compound, symmetry, functional, volume [Å³ per atom], lab value
MgHfZr6, "P4/mmm, no. 123", r2SCAN, 22.9, -
BaPdHfSe3, "Cmcm, no. 63", r2SCAN, 24.1, -
RbAg(SO4)2, "C2/m, no. 12", r2SCAN, 14.4, -
V2GeN, "P6_3/mmc, no. 194", r2SCAN, 11.9, -
YAg2Au8, "C2/m, no. 12", r2SCAN, 18.3, -
La4GeSe2S, Imma, r²SCAN+rVV10, 28.2, -
K2U3O8(IO3)4, P-1, r2SCAN, 16.8, "volume = 16.28 Å³/atom (293 K, diffraction)"
La3Pd2Ga2, "Pbcm, no. 57", r2SCAN, 24.1, -
ZrAgAl, "Pnma, no. 62", r2SCAN, 18.6, -
LaCuAgSn2, "I-4m2, no. 119", r2SCAN, 23.3, -
Ta2Nb3Fe, "Cmmm, no. 65", r2SCAN, 16.9, -
Li3Sn2Cl7, "Cmc2_1, no. 36", r2SCAN, 24.2, -